Formula & Symmetry & System & Theory & Remark & Result & lab value \\
\hline
InPS2 & P-6m2 & - & HSE06 & - & calculated E_gap 0.00 eV & - \\
Ba3B6Ge2O16 & P-1 & - & PBEsol & - & cell volume per atom 11.9 Å³/atom & volume = 11.74 Å³/atom (293 K, diffraction) \\
TiSnBa2O6 & P4/mmm & (110)-plane biaxial strain: +1% & PBE & doubtful & me* 0.40 m₀ & - \\
AlIn3P4 & P-43m & on the lattice of AlIn3As4 & r²SCAN & - & me* 0.06 m₀ & - \\
ilmenite-type TaLiO3 & - & - & PW91 & - & calculated smallest direct gap 4.534 eV & TaLiO3 (R3c): smallest direct gap = 4.9 eV (298 K) \\
Co2RuSi6 & P-3m1 & - & TPSS & doubtful: it includes the strain energy of another functional's geometry & ΔEf -0.38 eV/atom & - \\
MoZrTe4 & P-6m2 & (0001)-plane biaxial strain: +3% & rev-vdW-DF2 & - & strain perpendicular to the (0001) plane -1.688 % & - \\
ordered Ga0.5Al0.5As & R3m & fixed GaAlP2 cell & HSE06@PBE & - & calculated smallest direct gap 2.201 eV & - \\
pretulite (ScPO4) & - & (001)-plane biaxial strain: -0.5% & PBEsol & - & static dielectric constant κ 11.4 & - \\
CrCo3Ag3O8 & R-3m & - & r²SCAN & - & net magnetic moment μ 0.17 μB/atom & - \\
Mg2PBr & P-6m2 & [1-100], [11-20] shear strain component = +4.5% & PBEsol & - & strain energy 0.605 meV atom⁻¹; shearing stress 0.178 GPa & - \\
GaTe & - & sheet, +1% biaxial strain in its plane & LDA & - & electron affinity 3.67 eV & - \\
RuZrN2 & R-3m & ε_[11-20] = +3%, uniaxial & SevenNet-0+D3(BJ) (machine-learned potential) & - & lowest ω_opt(Γ) (< 0 if imaginary) -164.3 cm-1 & - \\
Si3GeSn2 & Imm2 & ε_[010] = -1.5%, uniaxial & PBEsol & - & calculated E_gap 0.00 eV & - \\
ReTaS2Se2 & P3m1 & - & LDA & doubtful: it includes the strain energy of another functional's geometry & ΔEf -0.67 eV/atom & - \\
Sr2CeSnO6 & P4/mmm & - & PET-OMat-S+D3(BJ) (machine-learned potential) & - & cell volume per atom 15.3 Å³/atom & - \\
ordered Hf0.25Zr0.75O2 & C2/m & - & SevenNet-0 (machine-learned potential) & - & ΔEf -3.36 eV/atom & - \\
Heusler TiCo2Sn & Fm-3m & - & PET-OMat-S (machine-learned potential) & - & cell volume per atom 14.1 Å³/atom & volume = 13.96 Å³/atom (diffraction) \\
CaAl2ZrO6 & I-42m & - & PBE & - & ρ_calc 4.646 g/cm³; average nearest-neighbour interatomic distance 1.967 Å; lattice constant a 5.202 Å; lattice parameter c 7.429 Å; mean distance d_avg of the 20 nearest atoms from the Ca site 2.863 Å & - \\
ordered ScGa0.5Al0.5O3 & R3 & - & PBEsol & without LO-TO splitting & ω_max(Γ) 664 cm-1 & - \\
In3P2As & I-4m2 & - & LDA & - & elastic-constant Debye temperature TD 279.0 K & - \\
ordered Hf0.5Ti0.5N & P-6m2 & - & PBEsol & - & ΔEf -1.86 eV/atom & - \\
BiHfCl & - & 2D sheet, in-plane strain: +1%, biaxial & PW91 & doubtful & work function 3.93 eV & - \\
SrAl2Si2 & P-3m1 & +2% uniaxial strain along [0001], other dimensions held & PBEsol & - & electronic density of states near the Fermi level (within about 0.2 eV) 0.142 states/eV per atom; strain energy 2.679 meV atom⁻¹; longitudinal stress in uniaxial tension (+) or compression (−) 1.965 GPa & - \\